Computed values

With DFT-r2SCAN, we obtain for Na4Zn3V3O12Cl (P6_3, No. 173) an energy of formation of -2.2 eV/atom. Calculations on InCr(BO3)2 (R-3, No. 148) with Boltzmann equation in r2SCAN+U (remark: without scattering by spins) yield a ratio of the best direction's lattice thermal conductivity to the worst's at 300 K by the Boltzmann equation in r2SCAN+U of 1.20, a lattice thermal conductivity in its worst direction at 300 K by the Boltzmann equation in r2SCAN+U of 18.71 W/(m K) and a mean lattice thermal conductivity in r2SCAN+U at 300 K of 21.1 W/(m K). Calculations on the (2-1-12) surface of Na2Co2PtTe6 (P-31m) (no spin) with DFT-r2SCAN yield a surface energy of 0.4 J/m2. With DFT-r2SCAN, we obtain for the (211) surface of Bi2Ru2O7 (Fd-3m) a surface energy of 1.1 J/m2. Calculations on Mg2BeTa6O11 (P3m1) with DFT-r2SCAN yield a net moment of 0.0 μB/atom. With r2SCAN+U+rVV10, we obtain for V3(O2)F13 (Pnma) a bulk modulus of 16 GPa. Calculations on wurtzite manganese selenide with DFT-HSE06 yield a volume of 26 Å³/atom. As measured, it has a volume of 24.70 Å³/atom (diffraction). Calculations on Sc2RuB2 (Cmmm) with DFT-r2SCAN yield a bulk modulus of 169 GPa. With r2SCAN+rVV10, we obtain for NaIrSe2 (R-3m, No. 166) a density of 7.69 g/cm³, an energy above competing phases of 28 meV/atom and a cohesive energy of 4.24 eV/atom. With TASK, we obtain for LiYGe2Se4 (Cm, No. 8) a computed excess of the least direct gap over the band gap in TASK of 0.00 eV. Calculations on TiNb2 (P-3m1, No. 164) (spin-orbit: if heavy) with isotropic Eliashberg theory in r2SCAN yield a superconducting temperature by isotropic Eliashberg theory in r2SCAN, with any correction for spin-orbit coupling of 17.5 K. Calculations on KNiF5 (P2_12_12_1, No. 19) with DFT-r2SCAN yield a volume of 13 Å³/atom. With DFT-r2SCAN, we obtain for AlC2P (P-4m2) a density of 3.25 g/cm³, an energy above competing phases of 341 meV/atom and a cohesive energy of 5.58 eV/atom. With DFT-r2SCAN, we obtain for the (10-10) surface of Y2BiGaO5 (P-6m2) a surface energy of 0.9 J/m2. With r2SCAN+rVV10, we obtain for Bi2HfO4S (P21/c) a net moment of 0.0 μB/atom. With r2SCAN+D4, we obtain for ordered Ge0.5Si0.5As (P3m1, No. 156) a density of 4.40 g/cm³ and an energy above competing phases of 34 meV/atom.